When Heusler AlMn<sub>2</sub>V (Fm-3m, #225) is calculated with WC (remark: doubtful), the total magnetic moment per atom is 0.49 μ_B/atom. In the lab, AlMn2V (Fm-3m) shows a saturation moment per atom of 0.485 μB (full Heusler, 5 K, magnetisation). When Fe<sub>2</sub>Hf (Fd-3m, #227) is calculated with DFT-PBEsol, the theoretical density is 11.88 g/cc, the mean nearest-neighbour distance is 2.570 angstrom, the cell length a is 6.873 angstrom and the ⟨d⟩ from the Hf site to its 16 NNs is 2.881 angstrom. When it is measured, a = 7.02 Å. We ran PBE0 on Rb2Se (Fm-3m) (on the lattice of Rb2S) and found that its calculated band-gap energy is 3.69 eV. When Mg2CdWTe6 (Pmmn) is calculated with SCAN (remark: doubtful: it includes the strain energy of another functional's geometry), the formation energy is -0.10 eV/atom. When orthorhombic MgGeN<sub>2</sub> (Pna2<sub>1</sub>, #33) is calculated with DFT-PBEsol, the volume per atom is 11.8 Å³ per atom. We ran DFT-PBEsol on Cs₂ZnS₂ (Ibam) and found that its electron effective mass is 0.27 m_e. When In<sub>8</sub>CuAg<sub>3</sub> (C222, #21) (under uniaxial strain of -1.6% in the [100] direction) is calculated with DFT-r2SCAN (remark: doubtful), the total energy per atom referenced to zero strain is 0.889 meV atom⁻¹. We ran DFT (LDA) on delta-MoN (P63mc) (-1% biaxial strain in the (0001) plane) and found that its volume per atom is 9.6 Å³ per atom. In the lab, unstrained MoN (P63mc) shows a volume of 10.01 Å³/atom (diffraction). We ran DFT-r2SCAN on KCrO2 (R-3m) (remark: not the ground state) and found that its frequency of the lowest Γ-point optical mode (negative values denote imaginary frequencies) is 140.0 1/cm. When AlYSc<sub>2</sub>As<sub>4</sub> (Pmmm, #47) (under 5 GPa pressure) is calculated with DFT (LDA), the electronic DOS in a window of about ±0.2 eV centered on the Fermi energy is 0.130 states/eV per atom. When ordered AlAs<sub>0.5</sub>Sb<sub>0.5</sub> (P3m1, #156) is calculated with DFT-PBEsol, the frequency of the lowest Γ-point optical mode (negative values denote imaginary frequencies) is 52.38 1/cm. We ran revPBE on a 2D slab of Bi<sub>2</sub>ZnTe<sub>4</sub> (biaxial strain ε<sub>∥</sub> = +1.2%) and found that its EA is 4.42 eV. We ran MACE-MPA-0 (machine-learned potential) on ScYH<sub>6</sub>O<sub>6</sub> (P-6, #174) (remark: without LO-TO splitting) and found that its highest Γ-point phonon frequency is 3666 1/cm. We ran MACE-MPA-0 (machine-learned potential) on KAsGeO (R3m, #160) (remark: doubtful: it relaxed to a cell whose proportions differ from the given one's by over 8%) and found that its frequency of the lowest Γ-point optical mode (negative values denote imaginary frequencies) is 37.54 1/cm. When MnCo (P-6m2) is calculated with DFT-PBEsol, the volume per atom is 10.0 Å³ per atom. When Co<sub>2</sub>BaAs<sub>2</sub> (I4/mmm, #139) ((001) in-plane biaxial strain of +3%) is calculated with DFT-PBEsol, the strain along the (001) plane normal is -3.898 %. When ordered MoS<sub>0.5</sub>Se<sub>1.5</sub> (P-3m1, #164) is calculated with r2SCAN+rVV10, the harmonic mean of the directional hole effective masses is 0.996 m_e. When B2 RbCl is calculated with DFT-PBEsol, the volume per atom is 29.4 Å³ per atom. When RbCl (Fm-3m) is measured, the volume is 35.60 Å³/atom (diffraction). When ordered Sn<sub>0.25</sub>Si<sub>0.75</sub>C (Amm2, #38) (under uniaxial strain of -0.8% in the [100] direction) is calculated with SevenNet-l3i5 (machine-learned potential), the frequency of the lowest Γ-point optical mode (negative values denote imaginary frequencies) is 150.1 1/cm. When ordered Cd<sub>0.5</sub>Zn<sub>0.5</sub>S<sub>0.25</sub>Se<sub>0.75</sub> (Pm, #6) is calculated with Stillinger-Weber (force field), the frequency of the lowest Γ-point optical mode (negative values denote imaginary frequencies) is 79.47 1/cm. When Cr<sub>3</sub>TiO<sub>6</sub> (R3, #146) (under uniaxial strain of -2% in the [1-100] direction) is calculated with DFT-PBEsol, the electronic DOS in a window of about ±0.2 eV centered on the Fermi energy is 0.357 states/eV per atom, the spin polarization around the Fermi energy is -99.80 %, the maximum local spin moment is 2.128 Bohr magnetons, the total energy per atom referenced to zero strain is 1.772 meV atom⁻¹ and the axial stress under uniaxial loading (tensile positive) is -3.018 GPa. We ran DFT-r2SCAN on ordered InTe<sub>0.25</sub>Se<sub>0.5</sub>S<sub>0.25</sub> (R3m, #160) ((0001) in-plane biaxial strain of -2.25%) and found that its calculated band-gap energy is 0.70 eV. We ran DFT-r2SCAN on Ti<sub>2</sub>LaKO<sub>6</sub> (Pmm2, #25) (cell parameters taken from KLaHf<sub>2</sub>O<sub>6</sub>) and found that its calculated band-gap energy is 2.59 eV. We ran PW91 on WHfO<sub>5</sub> (Pmn2<sub>1</sub>, #31) (remark: doubtful: it includes the strain energy of another functional's geometry) and found that its formation energy is -2.77 eV/atom. When GaAl3As4 (Cm) is calculated with DFT-PBEsol, the volume per atom is 22.9 Å³ per atom. When rock-salt ScS (Fm-3m) is calculated with DFT-r2SCAN, the electronic DOS in a window of about ±0.2 eV centered on the Fermi energy is 0.515 states/eV per atom, the average electron speed at the Fermi level is 7.505 10⁵ m/s, the Voigt–Reuss–Hill shear modulus is 60.97 GPa, the Hill Young's modulus E<sub>H</sub> is 153.7 GPa, the elastic modulus C<sub>11</sub> is 256.7 GPa and the elastic modulus C<sub>12</sub> is 32.01 GPa. We ran DFT-PBE on α-Si<sub>3</sub>N<sub>4</sub> ((0001) in-plane biaxial strain of +1%) and found that its total energy per atom referenced to zero strain is 3.079 meV atom⁻¹ and its average in-plane stress (σ<sub>xx</sub> + σ<sub>yy</sub>)/2 (tensile > 0) is 4.636 GPa. When SnGeO4 (Pnc2) is calculated with LAK (remark: doubtful), the harmonic mean of the directional hole effective masses is 2.372 m_e. We ran DFT-PBEsol on CaPbZrTiO6 (Aem2) (remark: doubtful) and found that its harmonic mean of the directional hole effective masses is 2.925 m_e. We ran SevenNet-l3i5 (machine-learned potential) on ordered NdAl₀.₅Ga₀.₅O₃ (R3̄, no. 148) (biaxially strained by -1.5% in the (0001) plane) and found that its volume per atom is 11.1 Å³ per atom. We ran DFT-PBE on NiCo<sub>3</sub>Si<sub>8</sub> (C2/m, #12) ((001) in-plane biaxial strain of +1%) and found that its volume per atom is 13.0 Å³ per atom. We ran MACE-MPA-0 (machine-learned potential) on AlGa2N2As (I-4m2) (remark: doubtful: it relaxed to a cell whose proportions differ from the given one's by over 8%) and found that its Voigt–Reuss–Hill shear modulus is 35.58 GPa, its Hill Young's modulus E<sub>H</sub> is 92.35 GPa, its elastic modulus C<sub>11</sub> is 131.2 GPa, its elastic modulus C<sub>12</sub> is 34.73 GPa, its elastic modulus C<sub>13</sub> is 59.80 GPa and its elastic modulus C<sub>33</sub> is 113.8 GPa.